How well do first-principles methods describe Ca3Co2O6 (R-3c)?

Lattice constant c: calculated: r²SCAN 10.4 Å; HSE 10.34 Å; PBE+U 10.46 Å | measured: 10.38 Å (powder X-ray diffraction)